Calculated properties

| Crystal | Symmetry | Case | measured | Theory | Remark | Result |
|---|---|---|---|---|---|---|
| Heusler ScNi2Sn | Fm-3m, #225 | (110) slab | - | the study of adsorption in BEEF-vdW (on RPBE's structures) | - | standard deviation σ_BEEF of the binding energy of adsorbed CO 0.20 eV |
| LaNi3PdGa | P2/m, #10 | (111) slab, spin polarisation off | - | DFT-r2SCAN | - | WF 3.79 eV |
| TmBiO3 | R3c, #161 | - | - | DFT-HSE06 | 4f levels left out | calculated band gap Eg 4.44 eV |
| CaZrO3 | R3c, #161 | - | CaZrO3 (Pm-3m): volume = 12.99 Å³/atom (diffraction) | DFT-HSE06 | - | average volume per atom 13.2 Å^3/atom |
| Tb3Zn2 | I4/mmm, #139 | - | - | r2SCAN+rVV10 | - | average volume per atom 24.2 Å^3/atom |
| YNiSi3 | Cmmm, #65 | - | - | DFT-r2SCAN | - | theoretical density 4.74 g cm⁻³; energy relative to the most stable decomposition products -12 meV per atom; cohesive energy per atom 5.26 eV/atom; density of states at the Fermi level 0.25 per eV per atom |
| SrCaS2 | P4/mmm | - | - | DFT-HSE06 | - | calculated band gap Eg 3.44 eV |
| Ag2Cd3Cl8 | R-3m, #166 | - | - | a hybrid's calculation of manganese's light (HSE06 ΔSCF on r2SCAN+U's structure, scaled to measurement) | - | luminescence energy of divalent manganese 1.846 eV |
| CuMg30AlO32 | P4/mmm, #123 | - | - | DFT-r2SCAN | no self-trapped carrier was found | self-trapping energy of the electron polaron 0.00 eV |
| montroydite (HgO) | Pnma, #62 | - | - | DFT-r2SCAN | - | net magnetic moment μ 0.00 μ_B/atom |
| BaSm2O4 | Pnma, #62 | - | - | DFT-HSE06 | 4f levels left out | calculated direct gap Eg^dir 4.62 eV |
| Ag3InF6 | P21/c, #14 | (001) slab | - | DFT-r2SCAN | - | surface energy 0.38 J/m² |
| Zr18BeC12 | Cm, #8 | spin polarisation off | - | DFT-r2SCAN | - | E_f -0.76 eV/atom |
| Zr2SiAsTe2 | P-4m2, #115 | (001) slab | - | DFT-r2SCAN | - | surface energy 0.06 J/m² |
| Ga3O3N | R-3m, #166 | start: r²SCAN | - | GW (G0W0 from r2SCAN) | - | calculated band gap Eg 3.93 eV |
| Ca2Zr3O8 | C2/m | - | - | DFT-r2SCAN | - | static dielectric constant κ 16.3 |